{"formula": "In8P5As2Sb", "sg": "R3m, no. 160", "xc": "vdW-DF-C09", "atomic volume [Å³/atom]": 27.7}
{"formula": "LaYGa2O6", "sg": "P4/mmm", "case": "at 6 GPa", "xc": "r2SCAN", "atomic volume [Å³/atom]": 11.0}
{"formula": "Re3VS5Se3", "sg": "P3m1, no. 156", "xc": "PBE+D3(BJ)", "atomic volume [Å³/atom]": 17.4}
{"formula": "SnSiO4", "sg": "P63mc", "xc": "MACE-MPA-0+D3(BJ) (machine-learned potential)", "atomic volume [Å³/atom]": 22.8}
{"formula": "Mg2ZrO4", "sg": "Imma, no. 74", "xc": "MACE-MPA-0 (machine-learned potential)", "atomic volume [Å³/atom]": 12.2}
{"formula": "MgB2TiO6", "sg": "R-3", "xc": "LDA", "atomic volume [Å³/atom]": 8.9}
{"formula": "In6SbAs5", "sg": "P3m1, no. 156", "xc": "PBEsol", "atomic volume [Å³/atom]": 29.2}
{"formula": "L10 NiMn", "sg": "P4/mmm, no. 123", "experimental value": "volume = 11.89 Å³/atom (diffraction)", "xc": "PET-OMat-S (machine-learned potential)", "atomic volume [Å³/atom]": 12.4}
{"formula": "ordered In0.5Ga0.5Se", "sg": "P-3m1, no. 164", "xc": "PBE+D3(BJ)", "atomic volume [Å³/atom]": 26.9}
{"formula": "TaSTe", "sg": "F-43m, no. 216", "xc": "r2SCAN", "atomic volume [Å³/atom]": 24.8}
{"formula": "GeSi2O6", "sg": "C222, no. 21", "case": "at a pressure of 9 GPa", "xc": "PBEsol", "atomic volume [Å³/atom]": 13.6}
{"formula": "AlB3N4", "sg": "Pmm2, no. 25", "case": "at a pressure of 1 GPa", "xc": "PBE+D3(BJ)", "atomic volume [Å³/atom]": 10.0}
{"formula": "In2GeSiO7", "sg": "Pm, no. 6", "xc": "SevenNet-0 (machine-learned potential)", "atomic volume [Å³/atom]": 12.7}
{"formula": "LaLuO3", "sg": "P3m1", "case": "-0.75% uniaxial strain along [11-20]", "xc": "PET-OMat-S (machine-learned potential)", "atomic volume [Å³/atom]": 14.7}
{"formula": "AuBiZr2O6", "sg": "P4/mmm, no. 123", "case": "at a pressure of 3 GPa", "xc": "SevenNet-0 (machine-learned potential)", "atomic volume [Å³/atom]": 14.0}
{"formula": "YSc6InN8", "sg": "C2/m, no. 12", "case": "at a pressure of 12 GPa", "xc": "PET-OMat-S (machine-learned potential)", "atomic volume [Å³/atom]": 11.5}
{"formula": "LaFeO3", "sg": "R-3c, no. 167", "case": "non-spin-polarized", "experimental value": "LaFeO3 (Pnma): volume = 12.14 Å³/atom (275 K, diffraction)", "xc": "PBEsol", "atomic volume [Å³/atom]": 10.8}
{"formula": "Sr2FeBiO6", "sg": "P4/mmm, no. 123", "xc": "PBEsol", "atomic volume [Å³/atom]": 13.5}
{"formula": "CrI2", "sg": "P21", "case": "-1% uniaxial strain along [100]", "experimental value": "unstrained CrI2 (Cmc21): volume = 33.43 Å³/atom (diffraction)", "xc": "PBE+D3(BJ)", "atomic volume [Å³/atom]": 31.3}
{"formula": "Li5SbO5", "sg": "C2/m", "experimental value": "volume = 9.64 Å³/atom (diffraction)", "xc": "vdW-DF-cx", "atomic volume [Å³/atom]": 10.3}
{"formula": "CoNiSn2", "sg": "Pnnm", "xc": "PET-OMat-S (machine-learned potential)", "atomic volume [Å³/atom]": 17.3}
{"formula": "In4P3Sb", "sg": "Amm2", "case": "+1.2% uniaxial strain along [010]", "xc": "LDA", "atomic volume [Å³/atom]": 27.1}
{"formula": "ordered Hf0.5Ti0.5O2", "sg": "P2/c, no. 13", "xc": "PBE", "atomic volume [Å³/atom]": 11.3}
{"formula": "CsLaTi2Te6", "sg": "P-6m2, no. 187", "xc": "SevenNet-l3i5 (machine-learned potential)", "atomic volume [Å³/atom]": 30.7}
{"formula": "AgAuSn", "sg": "I4/mmm", "case": "-1.5% uniaxial strain along [110]", "xc": "MACE-MPA-0 (machine-learned potential)", "atomic volume [Å³/atom]": 21.1}
{"formula": "cubic Ag2O", "case": "(110) in-plane biaxial strain of +0.8%", "experimental value": "unstrained Ag2O (Pn-3m): volume = 17.98 Å³/atom (diffraction)", "xc": "MACE-MPA-0+D3(BJ) (machine-learned potential)", "atomic volume [Å³/atom]": 18.1}
{"formula": "ZnS", "sg": "P3m1, no. 156", "case": "(0001) in-plane biaxial strain of -1.2%", "experimental value": "unstrained ZnS (4-layer polytype, P63mc): volume = 19.81 Å³/atom (diffraction)", "xc": "PBE", "atomic volume [Å³/atom]": 19.8}
{"formula": "bct C", "sg": "I4/mmm, no. 139", "experimental value": "C (Fd-3m): volume = 5.67 Å³/atom (diffraction)", "xc": "MACE-MPA-0+D3(BJ) (machine-learned potential)", "atomic volume [Å³/atom]": 5.9}
{"formula": "InGa2AlAs4", "sg": "P-4m2, no. 115", "case": "uniaxial strain ε = -3.6% along [100]", "xc": "PBE+D3(BJ)", "atomic volume [Å³/atom]": 24.0}
{"formula": "InScAlAs3", "sg": "Imm2, no. 44", "xc": "PBE", "atomic volume [Å³/atom]": 27.4}
{"formula": "schiavinatoite (BNbO4)", "experimental value": "volume = 8.81 Å³/atom (diffraction)", "xc": "LDA", "atomic volume [Å³/atom]": 8.7}
{"formula": "cubic perovskite KZnF3", "sg": "Pm-3m, no. 221", "experimental value": "volume = 13.29 Å³/atom (diffraction)", "xc": "PBE", "atomic volume [Å³/atom]": 14.0}